## potassium hexafluorobismuthate (Ia-3, cubic)
r2SCAN+rVV10 results
volume: 16.4 Å³ per atom
experiment: volume = 17.27 Å³/atom (diffraction)

## KAg (Fm-3m)
r2SCAN+rVV10 results
volume: 39.4 Å³ per atom

## Ag$_{2}$TiOF$_{4}$ (Pnma)
r2SCAN+rVV10 results
volume: 12.9 Å³ per atom

## Ba$_{2}$SrW$_{2}$O$_{9}$ (P$\bar{1}$)
PBEsol results
volume: 15.7 Å³ per atom

## half-Heusler LiMgSb
HSE06 results
volume: 24.2 Å³ per atom

## K$_{2}$Li$_{2}$GeSe$_{4}$ (C222)
r2SCAN results
volume: 25.8 Å³ per atom

## K$_{2}$Li$_{2}$(SeO$_{3}$)(SeO$_{4}$) (Pc)
r2SCAN results
volume: 16.4 Å³ per atom

## Tl2SrF4 (I4/mmm)
HSE06 results
volume: 22.1 Å³ per atom

## ScIr$_{2}$ (I$\bar{4}$2d)
r2SCAN results
volume: 16.6 Å³ per atom
experiment: ScIr2 (Fd-3m): volume = 16.53 Å³/atom (diffraction)

## Zr$_{2}$TiMoGa$_{2}$ (Immm)
r2SCAN results
volume: 18.0 Å³ per atom

## Zn$_{2}$GeSe$_{4}$ (I$\bar{4}$)
r2SCAN+rVV10 results
volume: 23.4 Å³ per atom

## YPt$_{2}$In (Fm$\bar{3}$m)
r2SCAN results
volume: 19.3 Å³ per atom

## RbCuF$_{6}$ (R$\bar{3}$)
r2SCAN results
volume: 14.6 Å³ per atom

## Ti$_{3}$Rh$_{4}$ (R$\bar{3}$)
r2SCAN results
volume: 14.6 Å³ per atom

## cubic perovskite PbGeO$_{3}$
r2SCAN results
volume: 11.3 Å³ per atom
experiment: PbGeO3 (R-3): volume = 17.08 Å³/atom (293 K, diffraction)

## tellurite (TeO$_{2}$)
r2SCAN results
volume: 15.9 Å³ per atom
experiment: volume = 15.36 Å³/atom (diffraction)